Computed values

| Formula | Symmetry | Case | expt. | Theory | Remark | Bulk modulus [GPa] |
|---|---|---|---|---|---|---|
| alpha-CsI$_3$Pb | - | - | CsI3Pb (Pnma): bulk modulus = 14 GPa (powder, synchrotron XRD in a diamond anvil cell) | RPBE | - | 12 |
| NbO$_6$Pb$_2$Ru | P4/mmm | - | - | PBE | - | 173 |
| Hf2NCl | P-6m2 | - | - | PET-OMat-S (machine-learned potential) | - | 125 |
| InGaAl2N4 | P-42m | - | - | PET-OMat-S (machine-learned potential) | - | 165 |
| Mg$_4$O$_6$SnZn | P2/m | - | - | SevenNet-l3i5 (machine-learned potential) | - | 119 |
| AsBBiIn | R3m | - | - | PET-MAD-S 1.6 (machine-learned potential) | - | 59 |
| diamond-cubic Ge | Fd-3m | - | bulk modulus = 75.2 GPa (diamond, 300 K) | r2SCAN | - | 71 |
| Ge$_2$O$_8$SiSn | Pmmm | - | - | rigid-ion Morse (force field) | - | 272 |
| Ba2FeTaO6 | P4/mmm | - | - | PET-OMat-S (machine-learned potential) | not the ground state | 142 |
| PtS$_2$Se$_2$Zr | Pm | - | - | GFN1-xTB (tight binding) | doubtful: it relaxed to a cell whose proportions differ from the given one's by over 8% | 53 |
| Fe$_2$Ni$_2$Pd$_3$Pt | Pmm2 | - | - | EAM (force field) | - | 166 |
| FeMoNi$_2$ | P4/mmm | - | - | PET-OMat-S (machine-learned potential) | - | 204 |
| HgMg$_5$O$_6$ | C2/m | - | - | SevenNet-0 (machine-learned potential) | - | 150 |
| InLiO$_2$ | R-3m | - | - | MACE-MPA-0 (machine-learned potential) | - | 94 |
| Al$_3$AsP$_2$ | Imm2 | at the lattice parameters of Ga$_3$P$_2$As | - | GFN1-xTB (tight binding) | - | 49 |
| Fe$_5$Mn$_2$ | R-3m | - | - | MACE-MPA-0 (machine-learned potential) | - | 77 |